DFT results

## Pb5CdTe6 (C2/m), +1% uniaxial strain along [100]
PET-MAD-S 1.6 (machine-learned potential) results
volume: 34.0 Å³/atom

## ordered Ge0.5Si0.5O2 (C222_1), +3% biaxial strain in the (001) plane
PBEsol results
lattice constant a: 7.272 Å
lattice constant b: 7.280 Å
lattice constant c: 6.982 Å
density: 2.960 g/cm³
mean distance to the nearest neighbour: 1.648 Å
shortest distance from Ge to its first shell of neighbours: 1.742 Å

## melilite-type Ba2CdGe2O7, on the lattice of Ba2ZnGe2O7
r2SCAN results
mean distance to the nearest neighbour: 1.928 Å
mean distance from the Cd site to its 4 nearest neighbours: 2.133 Å

## Au2GeO2 (C2/c), on the lattice of Ag2GeO2
PBEsol results
mean distance to the nearest neighbour: 2.015 Å
mean distance from the Au site to its 2 nearest neighbours: 2.088 Å

## BaPtGe (P-6m2)
TPSS results
energy of formation: -0.74 eV/atom

## TaP (P-6m2), +1.2% biaxial strain in the (0001) plane
LDA results
remark: without LO-TO splitting
top optical phonon: 369 cm-1
measured: unstrained TaP (non-centrosymmetric body-centred tetragonal (NbAs type), I41md): highest zone-centre phonon = 410.9 cm⁻¹ (single crystal, 300 K, polarized micro-Raman)

## Ca5OSe4 (I4/mmm)
PBE+D3 results
calculated band gap: 1.92 eV

## BaFe2PbO6 (P4/mmm), -2.4% biaxial strain in the (001) plane
PBEsol results
volume: 11.2 Å³/atom